| crystal | space group | case | theory | remark | result | measured |
|---|---|---|---|---|---|---|
| MgZnSe2 | P3m1 | +1.6% biaxial strain in the (0001) plane | PET-OMAD-S (machine-learned potential) | - | strain energy Es 3.524 meV atom⁻¹; average in-plane stress (tensile positive) 1.402 GPa | - |
| Cr4O5 | Cmcm | - | GGA-PBE | doubtful | largest atomic spin magnetic moment 2.989 μ_B | - |
| TiAl2SrO6 | R32 | - | GGA-PBEsol | - | E_f -2.93 eV/atom | - |
| alpha-Zn3P2 | - | biaxially strained by +2% in the (001) plane | GGA-PBEsol | - | calculated band gap 0.17 eV | unstrained Zn3P2 (tetragonal, P42/nmc): band gap = 1.5 eV (direct) |
| IrMgBaO4 | I4mm | - | GGA-PBE | - | DOS near EF (about ±0.2 eV) 0.468 states/eV per atom; spin polarization near the Fermi level -58.35 %; largest atomic spin magnetic moment 0.594 μ_B | - |
| α-GeSe | Pnma | under uniaxial strain of -1.5% in the [001] direction | r2SCAN+rVV10 | - | average volume per atom 23.6 Å³ per atom | unstrained GeSe (Pnma): volume = 22.57 Å³/atom (diffraction) |
| GaInTe2 | I222 | biaxially strained by -1% in the (010) plane | GGA-PBE | - | average volume per atom 30.6 Å³ per atom | - |
| In3Zn2RhCe | P-4m2 | - | GGA-PBEsol | - | total magnetic moment per atom 0.08 μB/atom | - |
| AlSbP2Cl2 | P2/m | - | GGA-PBE | - | average volume per atom 23.2 Å³ per atom | - |
| BaSrHfTiO6 | F-43m | - | TPSS | doubtful | hole eff. mass (directional harmonic avg.) 1.192 mₑ | - |
| Sn2CuAg | Pmma | - | GGA-PBE | - | DOS near EF (about ±0.2 eV) 0.359 states/eV per atom | - |
| Co2Os3Sc2C4 | Pbam | - | GGA-PBE | - | total magnetic moment per atom 0.00 μB/atom | - |
| Ti2CO2 | I-4m2 | same cell size and shape as Ge2CO2 | r2SCAN+rVV10 | - | calculated minimum direct energy gap 1.423 eV | - |
| TiCrN2 | Fd-3m | - | DFT-LDA | - | DOS near EF (about ±0.4 eV) 0.688 states/eV per atom; spin polarization near the Fermi level 28.36 %; largest atomic spin magnetic moment 1.941 μ_B | - |
| AlIn5As6 | Cm | same cell size and shape as In5AlSb6 | BLYP | - | calculated band gap 0.00 eV | - |
| TiHfPb2O6 | Pmm2 | - | revPBE | doubtful: it includes the strain energy of another functional's geometry | E_f -2.26 eV/atom | - |
| Y2ScAlO6 | P-6m2 | +1% biaxial strain in the (0001) plane | MACE-MPA-0 (machine-learned potential) | - | minimum optical phonon frequency ω_min at the Γ point (imaginary modes negative) 101.6 1/cm | - |
| AlMo4Se8 | F-43m | Imm2 before geometry optimization | PET-OMat-S (machine-learned potential) | doubtful: the cell's symmetry or starting geometry may have kept it from a lower structure | average volume per atom 20.8 Å³ per atom | - |
| AgLiP2S6 | C2 | biaxially strained by -0.5% in the (010) plane | PW91 | - | calculated band gap 1.21 eV | - |
| AlInB2N4 | P3m1 | - | SevenNet-0 (machine-learned potential) | - | shear modulus (VRH average) 37.85 GPa; VRH-averaged elastic modulus E 106.0 GPa; C11 202.6 GPa; C12 169.9 GPa; C13 101.7 GPa; C33 504.3 GPa | - |
| CuPt-ordered AlGaAs2 | - | - | PET-OMat-S+D3(BJ) (machine-learned potential) | - | Debye temperature ΘD from the average sound velocity 348.1 K | - |
| AlB2-type CaGa2 | P6/mmm | - | TPSS | - | DOS near EF (about ±0.2 eV) 0.470 states/eV per atom; average Fermi velocity 5.818 10⁵ m/s | - |
| L12 Cu3Fe | Pm-3m | - | optB88-vdW | not the ground state | total magnetic moment per atom 0.64 μB/atom | - |
| InB7P8 | Pmm2 | pressurized to 1.5 GPa | r2SCAN+D3(BJ) | - | average volume per atom 16.4 Å³ per atom | - |
| Eu2CrMnSb4 | Imm2 | - | GGA-PBE | - | largest atomic spin magnetic moment 6.741 μ_B | - |
| AlB2-type ZrB2 | P6/mmm | biaxially strained by -3.6% in the (0001) plane | AM05 | - | average volume per atom 9.5 Å³ per atom | unstrained ZrB2 (P6/mmm): volume = 10.18 Å³/atom (diffraction) |
| Nb2Ta8C5 | C2/m | under uniaxial strain of +3% in the [100] direction | PET-OMat-S (machine-learned potential) | - | strain energy Es 10.52 meV atom⁻¹; σ (uniaxial, tension positive) 7.560 GPa | - |
| SnVS4 | - | free-standing 2D crystal, biaxially strained in plane by -0.75% | DFT-LDA | doubtful | work function 5.98 eV | - |
| W3TaC2N2 | Pmm2 | biaxially strained by +1% in the (001) plane | MACE-MPA-0 (machine-learned potential) | - | average volume per atom 10.5 Å³ per atom | - |
| RuHfSr2O6 | I4/m | biaxially strained by +2% in the (100) plane | GGA-PBEsol | - | total magnetic moment per atom 0.20 μB/atom | - |
| MoWS3Se | P3m1 | under uniaxial strain of -1.2% in the [0001] direction | PET-OMat-S+D3(BJ) (machine-learned potential) | - | average volume per atom 17.9 Å³ per atom | - |
| Nb3NaK2O9 | P3m1 | - | GGA-PBE | - | cell length a 5.696 Å; c 7.018 Å; density ρ 4.413 g/cm^3; average distance from each atom to its closest neighbor 2.055 Å | - |